Calculated properties

rhombohedral intermetallic Zr2WTi3 [R-3m] by PET-OMat-S (machine-learned potential) → lowest optical phonon at the zone centre (negative if imaginary) -31.47 cm⁻¹
tetragonal Y2SiMoO8 [I-4], under biaxial strain of -1.2% in the (001) plane by hybrid DFT (HSE06) → calculated band gap 3.8 eV
tetragonal copper cadmium gallium telluride CuCd2GaTe4 [I-42m] by DFT (r2SCAN) → volume 31 Å³ per atom
beta-TaNO [P21/c], +1.6% biaxial strain in the (010) plane by r²SCAN+D3(BJ)-ATM+SOC → volume 11 Å³ per atom; vs expt.: unstrained TaNO (P21/c): volume = 10.66 Å³/atom (diffraction)
trigonal barium radium palladium oxide BaRaPd2O6 [P3m1] by MS1 (remark: doubtful) → hole mass (harmonic mean over directions) 2.110 m_e
triclinic ordered W0.5Mo0.5SeS [P1] by HSE06+D3(BJ) → bulk modulus 73 GPa
orthorhombic Hg2ZnSeTe2 [Imm2], under uniaxial strain of -2.4% in the [100] direction by DFT (r2SCAN) → volume 31 Å³ per atom
rhombohedral LiAg3TiSe3S [R3m] by DFT (r2SCAN) → hole mass (harmonic mean over directions) 0.616 m_e, highest zone-centre vibration of the computed cell 351.0 cm⁻¹
Pd2Pt2Ge [Pm] by DFT (PBEsol) → density of states within about 0.4 eV of the Fermi level 0.583 states/eV per atom, highest zone-centre vibration of the computed cell 268.1 cm⁻¹, energy of mixing from Pd4Ge and Pt4Ge in the Cmmm structure -13.56 meV/atom
tetragonal ordered CoS0.5Te0.5 [P-4m2] by DFT (PBEsol) → density of states within about 0.2 eV of the Fermi level 0.714 states/eV per atom, mean Fermi velocity 3.299 10⁵ m/s
tetragonal Ag2ZnSiO4 [I-42m] by DFT (r2SCAN) (remark: doubtful) → hole mass (harmonic mean over directions) 2.227 m_e
orthorhombic tungsten niobium carbide W3NbC4 [Amm2] by HSE12s+SOC → calculated band gap 0.0 eV
trigonal TiTa2CN2 [P3m1] by PET-OMat-S (machine-learned potential) → lowest optical phonon at the zone centre (negative if imaginary) 96.20 cm⁻¹
monoclinic Na2LiAgAu2C6 [C2] by DFT (PBEsol) → bulk modulus 36 GPa
trigonal Ga3NPSb [P3m1] by HSEsol → lowest optical phonon at the zone centre (negative if imaginary) 49.05 cm⁻¹
hexagonal mercury oxide HgO [P63mc], fixed CdO cell by DFT (PBEsol) → density of states within about 0.2 eV of the Fermi level 0.097 states/eV per atom
tetragonal strontium copper oxide SrCu2O2 [I41/amd] by hybrid DFT (HSE06) → calculated band gap 3.2 eV; vs expt.: optical gap = 3.3 eV (tetragonal, direct, approximate)
WAlSeS3 [Amm2] by DFT (r2SCAN) (remark: doubtful: the cell and its end members may not have kept one structure) → energy of mixing from WAlS4 and WAlSe4 in the Cmmm structure 8.163 meV/atom
monoclinic Sn3Pb3S2Se4 [C2], under biaxial strain of -1% in the (010) plane by DFT (r2SCAN) (remark: doubtful: the gap is so narrow that the bands may be crossed or inverted) → calculated band gap 0.0 eV
tetragonal intermetallic Hf4RhCd [P4/mmm] by DFT (PBEsol) → elastic constant C33 137.9 GPa, elastic constant C44 84.61 GPa, Drude plasma energy (mean over directions) 3.694 eV, Drude plasma energy (in the basal plane) 4.184 eV, Drude plasma energy (along c) 2.437 eV, resistivity times mean free path, ρλ (mean over directions) 15.22 10⁻¹⁶ Ω m²
tetragonal barium aluminum silicide BaAl3Si [I4mm] by rev-vdW-DF2 → calculated band gap 0.0 eV
monoclinic tungsten indium oxide WInO4 [P21/c], under uniaxial strain of -3.6% in the [100] direction by DFT (PBEsol) → volume 12 Å³ per atom
Cs2LiIrCl6 [P-3m1] by DFT (PBEsol) → shear modulus (Hill average) 6.71 GPa, Young's modulus (Hill average) 17.20 GPa, elastic constant C11 28.41 GPa, elastic constant C12 8.95 GPa, elastic constant C13 3.49 GPa
trigonal gallium aluminum phosphide GaAl2P3 [P3m1], under uniaxial strain of +3% in the [0001] direction by GFN1-xTB (tight binding) → energy relative to the unstrained cell 6.902 meV/atom, uniaxial stress, positive in tension 3.432 GPa
cubic intermetallic Co2ZnSn [Fm-3m], under biaxial strain of +1.6% in the (110) plane by DFT (PBEsol) (remark: without LO-TO splitting) → highest zone-center phonon 236 cm⁻¹
NaMgP [P-6m2] by SCAN → formation energy -0.5 eV per atom
tetragonal ordered K2Sr2As0.5P0.5Bi [I4mm] by DFT (r2SCAN) → calculated smallest direct gap 1.204 eV
tetragonal strontium hafnium cobalt arsenide SrHfCoAs2 [I-4m2] by hybrid DFT (HSE06) → magnetic moment 0.3 μB per atom
Ti2V3S4Se6 [P3m1] by PBEsol+SOC → density of states within about 0.4 eV of the Fermi level 0.594 states/eV per atom, largest spin moment on one atom 1.046 μB, largest orbital moment on one atom, in size 0.010 μB
WC-type HfS by r²SCAN+rVV10 → volume 17 Å³ per atom
trigonal titanium vanadium aluminum nitride Ti3VAl2N2 [P3m1] by r²SCAN+SOC → volume 13 Å³ per atom
cubic LaSeCl [F-43m] by G0W0+BSE (remark: doubtful) → median energy of the optical transitions 5.851 eV